Calculated properties

pyrite-type ruthenium disulfide by revPBE → average volume per atom 15 Å^3/atom; vs observed: volume 14.72 Å³/atom (diffraction)
InSb (indium antimonide) by LAK → average volume per atom 38 Å^3/atom; vs observed: volume 33.98 Å³/atom (diffraction)
MoTi2Al in Fm-3m by DFT (LDA) → average volume per atom 15 Å^3/atom
NiAuSn8 in C222, +2.4% biaxial strain in the (100) plane by SevenNet-l3i5 (machine-learned potential) → average volume per atom 25 Å^3/atom
cubic titanium disulfide in Fd-3m, under an applied pressure of 8 GPa by GFN1-xTB (tight binding) → average volume per atom 16 Å^3/atom; vs observed: TiS2 (C2/m) at ambient pressure: volume 39.12 Å³/atom (diffraction)
Nb3VCN3 in Pmm2, uniaxial strain ∥ [010]: -2% by PET-OMAD-S (machine-learned potential) → average volume per atom 10 Å^3/atom
CdHgS2 in Cm by DFT-PBEsol → average volume per atom 25 Å^3/atom
4H-zinc sulfide, P63mc starting geometry by DFT-PBEsol → average volume per atom 19 Å^3/atom; vs observed: volume 19.81 Å³/atom (4-layer polytype, diffraction)
wurtzite aluminum antimonide, (10-10)-plane biaxial strain: -0.75% by PET-MAD-S 1.6+D3(BJ) (machine-learned potential) → average volume per atom 29 Å^3/atom; vs observed: unstrained AlSb (F-43m): volume 28.86 Å³/atom (diffraction)
BAl3As4 in Amm2, atomic ordering with Amm2 symmetry by GFN1-xTB (tight binding) → average volume per atom 19 Å^3/atom
TlGaSeTe in R3m by PBE+D3(BJ) → average volume per atom 30 Å^3/atom
ordered Mg0.5Zn0.5O in P3m1 by MACE-MPA-0 (machine-learned potential) → average volume per atom 12 Å^3/atom
ordered In0.5Al0.5P0.5Sb0.5 in P-4m2, uniaxial strain ∥ [100]: -1% by SevenNet-l3i5 (machine-learned potential) → average volume per atom 28 Å^3/atom
Cu6InSn in P4/mmm, +1% biaxial strain in the (001) plane by DFT-PBE → average volume per atom 15 Å^3/atom
ThCr2Si2-type BaNi2As2, uniaxial strain ∥ [001]: +2% by MACE-MPA-0 (machine-learned potential) → average volume per atom 20 Å^3/atom
ordered Ga0.2Al0.8P in Imm2, uniaxial strain ∥ [010]: +1% by DFT-r2SCAN → average volume per atom 21 Å^3/atom
CsCl-type ScRu, (001)-plane biaxial strain: +0.75% by CHGNet 0.3.0 (machine-learned potential) → average volume per atom 17 Å^3/atom; vs observed: unstrained ScRu (Pm-3m): volume 16.43 Å³/atom (diffraction)
Li7Mg in P-6m2, (0001)-plane biaxial strain: +0.8% by DFT (LDA) (remark: doubtful: the k-mesh, or the interpolation on it, may be too coarse) → average volume per atom 19 Å^3/atom
Ag3Cu3SnP in Pmm2 by DFT-PBEsol → average volume per atom 15 Å^3/atom
InGa2AlP4 in Pm by DFT (LDA) → average volume per atom 21 Å^3/atom
HfTaN2 in P-6m2, uniaxial strain ∥ [0001]: +0.5% by PET-OMAD-S (machine-learned potential) → average volume per atom 11 Å^3/atom
Sr3Hf2SnO9 in P-3m1, +0.8% biaxial strain in the (0001) plane by DFT-PBEsol → average volume per atom 14 Å^3/atom
Pb2PdO3 in Immm by DFT (LDA) → average volume per atom 15 Å^3/atom
TiWNi4 in C2/m by DFT-PBE → average volume per atom 12 Å^3/atom
In4N3As in Amm2, (010)-plane biaxial strain: -1% by DFT (LDA) → average volume per atom 18 Å^3/atom
alpha-scandium by MACE-MPA-0 (machine-learned potential) → average volume per atom 24 Å^3/atom; vs observed: volume 24.97 Å³/atom (diffraction)
Hf2N (dihafnium nitride) in P4_2/mnm, uniaxial strain ∥ [001]: +3% by CHGNet 0.3.0 (machine-learned potential) → average volume per atom 16 Å^3/atom
TiTaCoAl in Pmmm by DFT-PBE → average volume per atom 15 Å^3/atom
GaBPAs in P3m1, (0001)-plane biaxial strain: -1.6% by PET-MAD-S 1.6 (machine-learned potential) → average volume per atom 16 Å^3/atom
SnSi3O8 in Immm by DFT-PBE → average volume per atom 9 Å^3/atom
cubic perovskite barium titanate, uniaxial strain ∥ [001]: +3% by DFT-PBEsol → average volume per atom 13 Å^3/atom; vs observed: unstrained BaTiO3 (Pm-3m): volume 12.86 Å³/atom (diffraction)
Ta2NbWO8 in P-1 by DFT-PBE → average volume per atom 12 Å^3/atom